crystal; space group; system; measured; functional; result
CoPt3; Pm-3m; -; saturation moment per atom 0.7 μB; PBEsol; net magnetization 0.7 μB per atom
Ba3Al2O6; I4/mmm; -; -; PBEsol; cell volume per atom 15 Å³ per atom
RhIn3; Cmcm; -; -; r2SCAN-L; theoretical energy gap 0.0 eV
wurtz-kesterite Cu2ZnSiS4; -; -; "a = 6.134 Å (synchrotron powder X-ray diffraction, on the paper's own axes); Cu2ZnSiS4 (wurtz-stannite, Pmn21): density 3.968 g/cm³ (300 K, X-ray)"; HSE06; "length of lattice vector a 6.147 angstrom; lattice parameter b 6.413 angstrom; c 9.655 angstrom; D_calc 3.943 g/cc; ⟨dNN⟩ 2.206 angstrom; conventional-cell β 129.5 °"
AlGa3O6; R3; +3% biaxial strain parallel to (0001); Al0.5Ga1.5O3 (alloy, monoclinic beta, C2/m): band gap 5.15 eV (film, XPS energy loss onset); LDA; theoretical smallest direct gap 2.840 eV
MnGe2; I4/mcm; -; -; rVV10; net magnetization 0.5 μB per atom
SrPbSSe; R3m; using the SrCaSSe cell parameters; -; HSE06; theoretical smallest direct gap 2.248 eV
SrLa3Mg4; I4/mmm; -; -; PET-OMat-S (machine-learned potential); cell volume per atom 32 Å³ per atom
AlAsSSe3; P1; on the lattice of AlPSSe3; -; r²SCAN; theoretical energy gap 1.1 eV
Hf2PtS6; R-3; -; -; SCAN; hole effective mass mh* harmonically averaged over directions 0.579 m_e
Cs2Zn3Cd5P2As4; Fmm2; -; -; PBEsol; cell volume per atom 25 Å³ per atom
Ti4VIn3; I4/mmm; +3% uniaxial strain along [100], other dimensions held; -; r2SCAN+SOC; "electronic DOS in a window of about ±0.2 eV centered on the Fermi energy 0.593 states/eV per atom; strain energy 9.937 meV/atom; axial stress under uniaxial loading (tensile positive) 5.684 GPa"
CH4N2S; P2_1/c; pressure: 4 GPa; -; HSE06+D3; "distance from sulfur to the furthest atom in its first coordination sphere 1.613 angstrom; relative volume variation -17.34 %"
Co2TaSi2; I4/mmm; +1.2% biaxial strain parallel to (100); -; SG4; cell volume per atom 13 Å³ per atom
VRhCoIr; Pmmm; -; -; PBEsol; cell volume per atom 13 Å³ per atom
Ti2TaFe; P4/mmm; -; -; RPA@r2SCAN; formation enthalpy -0.1 eV/atom